| compound | symmetry | case | method | remark | theoretical band gap [eV] | experiment |
|---|---|---|---|---|---|---|
| orthorhombic Zr₄SiC | Imma | (001)-plane biaxial strain: +1.6% | DFT-PBE | - | 0.0 | - |
| monoclinic TaZrSe₄ | P2/m | - | PBE+D3(BJ) | - | 0.0 | - |
| monoclinic InGa₃As₄ | Cm | - | PBE+D3(BJ) | - | 0.0 | In0.25Ga0.75As (alloy, F-43m): band gap = 1.18 eV (film, strained on GaAs, optical measurement) |
| CaC2-type BaO₂ | - | - | PBE0@PBE | - | 4.7 | - |
| WC-type MoN | - | (0001)-plane biaxial strain: +2.4% | rSCAN | - | 0.0 | unstrained MoN (hexagonal, ordered, P63mc): band gap = 0 eV (a metal, no gap) |
| InGa6AlN8 | Pm | +1% biaxial strain in the (010) plane | HSE06@PBE | - | 2.6 | - |
| SnTiS₂Se₂ | - | isolated sheet | DFT-PBEsol | - | 0.0 | - |
| Zr5CuSn3 | P63/mcm | - | optB88-vdW | - | 0.0 | - |
| cubic MgZnIr₄O₈ | F4̄3m | - | HSE06@PBE | - | 2.3 | - |
| rhombohedral LiBiO₃ | R3c | - | GW (G0W0@PBE) | - | 1.6 | LiBiO3 (Pccn): band gap = 1.63 eV |
| tetragonal GeO₂ | - | +1.5% uniaxial strain parallel to [001] | HSE06@PBE | - | 3.3 | unstrained GeO2 (rutile, P42/mnm): band gap = 4.6 eV (single crystal, spectroscopic ellipsometry) |
| cubic RbCl | Pm3̄m | (110)-plane biaxial strain: -1% | HSE06@PBE | - | 6.5 | unstrained RbCl (rocksalt, Fm-3m): band gap = 8.2 eV (80 K, direct, Γ15(3/2)-Γ1 interband threshold, optical absorption) |
| hexagonal AgCuAl₂ | P6̄m2 | (0001)-plane biaxial strain: -1.5% | DFT-PBE | - | 0.0 | - |
| monoclinic ScSbSe₃ | Cm | pressurized to 1 GPa | rev-vdW-DF2 | - | 0.3 | - |
| Ge3Si5 | Cm | +3% uniaxial strain along [100], other dimensions held | DFT-r2SCAN | - | 0.6 | - |
| orthorhombic HfSn₂SiO₈ | Cmm2 | - | DFT (LDA) | - | 1.8 | - |
| tetragonal TiTaNbCo₉ | P4mm | (001)-plane biaxial strain: +1% | PW91 | - | 0.0 | - |
| monoclinic Ta₂FeNiS₂ | Pm | - | DFT-r2SCAN | doubtful: the gap is so narrow that the bands may be crossed or inverted | 0.1 | - |
| hexagonal GeC | P6₃mc | with the lattice vectors of SiC | GW (G0W0@PBEsol) | - | 3.1 | - |
| orthorhombic InGa₂AlSb₄ | Pmm2 | (100)-plane biaxial strain: -1.5% | DFT-r2SCAN | - | 0.6 | - |
| C11b TaNi₂ | - | under biaxial strain of +2.25% in the (100) plane, other dimensions fixed | PW91 | - | 0.0 | - |
| GaSe | - | sheet | DFT-HSE06 | - | 2.8 | - |
| cubic CuOsCa₂O₆ | Fm3̄m | - | DFT-r2SCAN | - | 0.0 | - |
| In2GaAl3N6 | P31m | P31m order with 33% unlike pairs | DFT-PBE | - | 1.1 | - |